| compound | symmetry | case | functional | cell volume per atom [A^3/atom] | expt. |
|---|---|---|---|---|---|
| Tl3MnCl5 | I4/mcm | - | GGA-PBEsol | 27.2 | - |
| CO2 | Pnma | at p = 2 GPa | PBEsol+D3(BJ) | 12.1 | CO2 (Pa-3) at ambient pressure: volume 14.82 Å³/atom (150 K, diffraction) |
| Pb5Se2I6 | C2/m | - | rev-vdW-DF2 | 37.0 | - |
| Ti3Mo2C2N3 | R3m | at p = 8 GPa | r²SCAN | 9.7 | - |
| Pb4SnSe5 | R-3m | at 3 GPa | GFN1-xTB (tight binding) | 24.5 | - |
| AuAg | P4/nmm | - | GGA-PBEsol | 16.9 | - |
| Yb2O2Se | P-3m1 | at 3 GPa | r²SCAN-L | 15.9 | Yb2O2Se (P-3m1) at ambient pressure: volume 16.41 Å³/atom (diffraction) |
| Ca4HgPb2 | R-3m | - | N12 | 31.7 | - |